Calculated properties

crystal  symmetry  system  experiment  method  remark  atomic volume [Å^3/atom]
Ti8Fe2ZnCd  I4/mmm  -0.75% uniaxial strain along [001]  -  r²SCAN  -  15.6
GaBr2  C2/m  -  -  HSE06+D3  -  34.6
Ti3Si4  I4/mmm  -  -  r²SCAN+rVV10+SOC  -  14.5
ZnTe  P6422  -  ZnTe (F-43m): volume 28.22 Å³/atom (diffraction)  r²SCANh  -  25.8
ScAgCd2  Fm-3m  +0.8% biaxial strain in the (111) plane  -  r²SCAN  -  19.9
CaTiF6  R-3  -  CaTiF6 (R-3m): volume 16.99 Å³/atom (diffraction)  r²SCAN  -  17.5
MgZnAl  Imma, orthorhombic  -  -  r²SCAN  -  17.3
ordered CdS0.75Te0.25  Cmmm, orthorhombic  -  -  LDA  -  21.0
RbK2Cu3P2  R-3m, rhombohedral  -  -  r²SCAN+D4  -  23.3
Nb2MoAu  Fm-3m, cubic  -  -  LDA  -  16.7
Zn3InGaO6  R3m, rhombohedral  -  -  r²SCAN+D3(BJ)  -  11.6
NiIn2  Fm-3m  +1% biaxial strain in the (001) plane  -  HSE06  -  19.8
Zn2SnPbSb4  I-4, tetragonal  1.5 GPa  -  PET-OMat-S (machine-learned potential)  -  32.3
CaTl2I4  C2/m, monoclinic  2 GPa  -  LDA  -  33.7
AgZnSbO4  I-4, tetragonal  -  -  PBEsol  -  16.5
AgI  Cmme, orthorhombic  -  AgI (P6mm): volume 34.45 Å³/atom (diffraction)  r²SCAN+D3(BJ)  doubtful: it relaxed to a cell whose proportions differ from the given one's by over 8%  34.9